DFT results

When GaAl2PAs2 (Immm) is calculated with GGA-PBEsol (remark: without LO-TO splitting), the highest zone-center phonon frequency is 286 cm⁻¹.

We ran r²SCAN on SrPdSb (P-6m2) (uniaxial strain ε = +2% along [1-100]) (remark: without LO-TO splitting) and found that its highest zone-center phonon frequency is 187 cm⁻¹.

We ran GFN1-xTB (tight binding) on titanium monosulfide (TiS) (P-6m2) (+2.25% shear deformation between [1-100] and [0001]) (remark: without LO-TO splitting) and found that its highest zone-center phonon frequency is 292 cm⁻¹.

When TlCdRhBr6 (P312) is calculated with r²SCAN (remark: without LO-TO splitting), the highest zone-center phonon frequency is 240 cm⁻¹.

When Nb2Mo3 (I4/mmm) is calculated with N12 (remark: without LO-TO splitting), the highest zone-center phonon frequency is 263 cm⁻¹.

We ran HSE12 on HfSc2B6 (P6/mmm) (remark: without LO-TO splitting) and found that its highest zone-center phonon frequency is 849 cm⁻¹.

We ran GGA-PBEsol on cubic gallium arsenide (+3.6% strain along [111], no Poisson relaxation) (remark: without LO-TO splitting) and found that its highest zone-center phonon frequency is 255 cm⁻¹. Measurements on unstrained GaAs (F-43m) find a highest zone-centre phonon of 269 cm⁻¹ (far-infrared ellipsometry).

When BaSnSb2O8 (P-3m1) is calculated with r²SCAN (remark: without LO-TO splitting), the highest zone-center phonon frequency is 919 cm⁻¹.

When Y2SiS (P4/mmm) is calculated with PET-OMAD-S (machine-learned potential) (remark: without LO-TO splitting), the highest zone-center phonon frequency is 304 cm⁻¹.

When K2Ag2ThS4 (C2/m) (uniaxial strain ε = -1.6% along [100]) is calculated with r²SCAN (remark: without LO-TO splitting), the highest zone-center phonon frequency is 286 cm⁻¹.

When LiCuGa2Se4 (I-42m) (uniaxial strain ε = -0.5% along [100]) is calculated with GGA-PBEsol (remark: without LO-TO splitting), the highest zone-center phonon frequency is 387 cm⁻¹.

When WC-type tantalum nitride (+1.5% (10-10) biaxial strain) is calculated with PET-MAD-S 1.6 (machine-learned potential) (remark: without LO-TO splitting), the highest zone-center phonon frequency is 485 cm⁻¹.

We ran HSE on HfMo2SiC4 (P3m1) (remark: without LO-TO splitting) and found that its highest zone-center phonon frequency is 789 cm⁻¹.

We ran r²SCAN on BaCaGe4S10 (P1) (remark: without LO-TO splitting) and found that its highest zone-center phonon frequency is 426 cm⁻¹.

When strontium orthostannate (Sr2SnO4) (Cmce) is calculated with r²SCAN (remark: without LO-TO splitting), the highest zone-center phonon frequency is 766 cm⁻¹.

When alpha-tin monoxide (uniaxial strain ε = -1% along [110]) is calculated with optB88-vdW (remark: without LO-TO splitting), the highest zone-center phonon frequency is 441 cm⁻¹.

When MnIr2 (Cmmm) is calculated with r²SCAN (remark: without LO-TO splitting), the highest zone-center phonon frequency is 260 cm⁻¹.

We ran r²SCAN on Na2LaAgI6 (P-3m1) (remark: without LO-TO splitting) and found that its highest zone-center phonon frequency is 159 cm⁻¹.

When LuNbN2 (P63/mmc) is calculated with PET-MAD-S 1.6 (machine-learned potential) (remark: without LO-TO splitting), the highest zone-center phonon frequency is 654 cm⁻¹.

When cesium dititanate (Cs2Ti2O5) (C2/m) is calculated with r²SCAN (remark: without LO-TO splitting), the highest zone-center phonon frequency is 885 cm⁻¹.

We ran HSE on Fr2K2OI2 (I4/mmm) (remark: without LO-TO splitting) and found that its highest zone-center phonon frequency is 257 cm⁻¹.

We ran PET-OMat-S (machine-learned potential) on In4GaP4As (I-4m2) (at 1 GPa) (remark: without LO-TO splitting) and found that its highest zone-center phonon frequency is 331 cm⁻¹.

When BaSr2AlO (P4/mmm) is calculated with HSE (remark: without LO-TO splitting), the highest zone-center phonon frequency is 214 cm⁻¹.

When CdZn3SSe3 (Cm) is calculated with Stillinger-Weber (force field) (remark: without LO-TO splitting), the highest zone-center phonon frequency is 430 cm⁻¹.

We ran optB88-vdW on 2H-CuAlO2 (P63/mmc) (+1.6% biaxial strain in the (10-10) plane) (remark: without LO-TO splitting) and found that its highest zone-center phonon frequency is 806 cm⁻¹. As measured, unstrained CuAlO2 (delafossite, R-3m) has a highest zone-centre phonon of 767 cm⁻¹ (powder, Raman spectroscopy).

We ran r²SCAN on LiMgH3 (R3c) (+1.5% shear deformation between [11-20] and [1-100]) (remark: without LO-TO splitting) and found that its highest zone-center phonon frequency is 1430 cm⁻¹.

When β-molybdenum monoboride (Cmcm) (+1% (010) biaxial strain) is calculated with GGA-PBEsol (remark: without LO-TO splitting), the highest zone-center phonon frequency is 670 cm⁻¹.

We ran SevenNet-l3i5 (machine-learned potential) on HfZr2 (P6/mmm) (-1.5% (0001) biaxial strain) (remark: without LO-TO splitting) and found that its highest zone-center phonon frequency is 163 cm⁻¹.

We ran r2SCAN+rVV10 on W4SeTe7 (Cm) (-1.6% uniaxial strain along [001]) (remark: without LO-TO splitting) and found that its highest zone-center phonon frequency is 266 cm⁻¹.

When CaSnSeO6 (P312) is calculated with GGA-PBEsol (remark: without LO-TO splitting), the highest zone-center phonon frequency is 660 cm⁻¹.

When In5P2As2Sb (Cm) (uniaxial strain ε = +1.6% along [100]) is calculated with PET-OMAD-S (machine-learned potential) (remark: without LO-TO splitting), the highest zone-center phonon frequency is 306 cm⁻¹.

When zinc selenide (ZnSe) (P3m1) is calculated with HSE (remark: without LO-TO splitting), the highest zone-center phonon frequency is 248 cm⁻¹. In the lab, ZnSe (zincblende, F-43m) shows a highest zone-centre phonon of 207 cm⁻¹ (Raman scattering).